Formula; Space group; Theory; Atomic volume [Å³/atom]; expt.
ordered Cs0.5Li0.5CuBr2; I222; DFT-HSE06; 34.1; -
Ga4Pd2RhBa; R-3m; DFT-PBEsol; 18.8; -
ZnAg2La3; P4/mmm; DFT-r2SCAN; 27.3; -
ordered Cs0.5K0.5IO3; Pm; DFT-r2SCAN; 19.1; -
Bi3Hf; Cmcm; DFT-HSE06; 27.7; -
TiS2I2; C2/m; PET-OMat-S+D3(BJ) (machine-learned potential); 27.2; -
Pd5Al2; C2/c; DFT-PBEsol; 14.3; -
Cu3NiPt2; C2/m; DFT-r2SCAN; 12.7; -
Al5Cu2RuAgNi; Cm; DFT-HSE06; 14.5; -
calcium ruthenium trioxide; P6322; DFT-HSE06; 13.2; CaRuO3 (Pnma): volume 11.29 Å³/atom (diffraction)
Pd2Co; I4/mmm; MACE-MPA-0 (machine-learned potential); 14.1; -
GaFe3; I4/mmm; PET-OMat-S (machine-learned potential); 11.9; GaFe3 (Pm-3m): volume 12.67 Å³/atom (diffraction)
CrLiRb2I6; P-3m1; DFT-PBEsol; 36.9; -
Ag4Sn; I4/m; DFT-PBEsol; 17.8; -
AlAgSTe; Cc; DFT-PBEsol; 24.9; -
Ag5Au6Ge; Immm; DFT-PBEsol; 16.9; -